formula  symmetry  system  theory  remark  result  observed
ordered WSe0.25Te1.75  Cm  -  rev-vdW-DF2  doubtful: it includes the strain energy of another functional's geometry  enthalpy of formation -0.08 eV per atom  -
cesium nickel oxide Cs2NiO2  I4/mmm  lithium on the nickel site, 1 of 5 replaced  DFT (LDA)  -  calculated widest DOS gap near the Fermi level E_F 0.742 eV; calculated highest occupied to lowest unoccupied eigenvalue gap 0.000 eV  -
tantalum tungsten molybdenum nitride TaWMoN3  R3  lead on the tungsten site, 1-in-4 doping, with +0.75% equibiaxial strain parallel to (0001)  DFT (r2SCAN)  doubtful: it includes the strain energy of another functional's geometry  energy of substitution 3.43 eV  -
indium aluminum nitride InAl2N3  P2_1  tin on the indium site, 1 of 4 replaced  hybrid DFT (HSE06)  doubtful  total spin moment m_s of the cell 0.500 Bohr magnetons; maximum spin magnetic moment on a single atom 0.087 Bohr magnetons  -
Br2Cl2Ti  C2  -  DFT (r2SCAN)  doubtful  conduction-band effective mass 4.48 m_e  -
S3SeTaW  P3m1  bismuth on the selenium site (next to 3 W), 1 of 6 replaced  DFT (r2SCAN)  -  average DOS within approximately ±0.4 eV of the Fermi level 0.458 states/eV per atom  -
NbO  Pm-3m  (110) surface, 9.9 Å film  DFT (PBEsol)  -  mean NN distance 2.012 Å; slab thickness between the outermost nuclei 8.556 Å; minimum nearest-neighbour distance 1.944 Å  -
ZrIn2N3  Immm  -  MACE-MPA-0 (machine-learned potential)  -  bulk modulus B_0 139 GPa  -
HgSbSe3  -  sheet  DFT (PBE)  -  calculated band gap 0.61 eV  -
cadmium tin oxide CdSn5O6  Pm  free-standing 2D crystal, thickness 1 layer  DFT (LDA)  doubtful  EA 3.47 eV  -
ILiO4  I4_1/a  -  MACE-MPA-0+D3(BJ) (machine-learned potential)  doubtful: it relaxed to a cell whose proportions differ from the given one's by over 8%  C44 16.86 GPa; VRH Poisson's ratio 0.280  -
platinum disulfide  P-3m1  -  r2SCAN+rVV10  doubtful: it includes the strain energy of another functional's geometry  enthalpy of formation -0.50 eV per atom  formation enthalpy -110.1 kJ/mol, or -0.3804 eV/atom (298 K)
rock-salt lead telluride (001)  Fm-3m  16.1 Å thick layer  hybrid DFT (HSE06)  -  calculated band gap 1.18 eV  bulk PbTe (Fm-3m): band gap 0.31 eV (direct)
LiN3Si2 (110)  Cmc2_1  9.2 Å thick layer  WC  -  ionization potential (IP) 5.44 eV  -
magnesium silicon nitride  P3m1  carbon on the nitrogen site (4-fold site), 1 of 18 replaced  hybrid DFT (HSE06)  doubtful  calculated widest DOS gap near the Fermi level E_F 0.898 eV  undoped MgSiN2 (wurtzite-type superstructure, orthorhombic, Pna21): band gap 5.6 eV (powder, X-ray absorption and emission spectroscopy)
niobium tungsten molybdenum sulfide NbW2MoS8  Pmm2  -  PBE+D3(BJ)  -  average DOS within approximately ±0.4 eV of the Fermi level 0.240 states/eV per atom  -
FNb3O7  Cmmm  -  DFT (PBE)  -  calculated band gap 1.62 eV  band gap 3.39 eV (powder, UV-Vis diffuse reflectance)
MgCd2S3  Pmn21  (100) surface, 6.1 Å film  DFT (r2SCAN)  -  calculated band gap 2.65 eV  -
hafnium tungsten oxide HfWO4  Cmmm  -  DFT (PBEsol)  -  enthalpy of formation -2.60 eV per atom  -
ordered LiCl0.5Br0.5 (11-20)  P3m1  8.0 Å thick layer  DFT (PBEsol)  -  EA 1.94 eV  -
Ga2PSb  P3m1  -  MACE-MPA-0 (machine-learned potential)  -  enthalpy of formation -0.22 eV per atom  -
Pb6SSe3Te2  P3m1  antimony on the lead site (site 6 of 6), 1 of 18 replaced  MACE-MPA-0 (machine-learned potential)  -  energy of substitution 0.95 eV  -
PbFCl-type BaFI  -  -  DFT (PBEsol)  -  mean electronic dielectric constant ε_∞ 3.884; polarization-averaged long-wavelength refractive index 1.971; birefringence Δn (n_e − n_o) -0.049  -
indium gallium phosphide InGa2P3  Cmc2_1  (110) surface, 7.7 Å thick layer  DFT (r2SCAN)  -  calculated band gap 2.09 eV  -
L11 CuPt  -  neutral vacant platinum site, 32-atom supercell  PW91  -  average DOS within approximately ±0.4 eV of the Fermi level 0.533 states/eV per atom  -
ordered Cs0.5Rb0.5H (11-20)  R-3m  4.3 Å thick layer  MACE-MPA-0 (machine-learned potential)  -  specific surface energy 0.28 J/m²  -
scandium vanadium telluride ScVTe10  Amm2  -  PBE+D3(BJ)  -  magnetization M 0.07 Bohr magnetons per atom  -
strontium magnesium hydride Sr2MgH6  P-3m1  (10-10) surface, 18.7 Å thick layer  PBE+D3(BJ)  doubtful: it includes the strain energy of another functional's geometry  specific surface energy 0.90 J/m²  -
MoS3SeW  P3m1  neutral vacant molybdenum site, 24-atom supercell  vdW-DF  doubtful: the moment doesn't fit the electron count, so bands are partly filled on this k-mesh  calculated highest occupied to lowest unoccupied eigenvalue gap 0.000 eV  -
chalcopyrite CuInSe2  I-42d  (110) surface, 4.1 Å film  DFT (PBE)  doubtful: it includes the strain energy of another functional's geometry  specific surface energy 0.26 J/m²  -
hafnium molybdenum nitride HfMoN2  P-6m2  -  DFT (r2SCAN)  -  average DOS within approximately ±0.2 eV of the Fermi level 0.404 states/eV per atom; Fermi-surface average of v_F 4.588 10⁵ m/s  -
CoPdGe2  P21  (001) surface, 14.6 Å film  MACE-MPA-0 (machine-learned potential)  -  specific surface energy 0.85 J/m²  -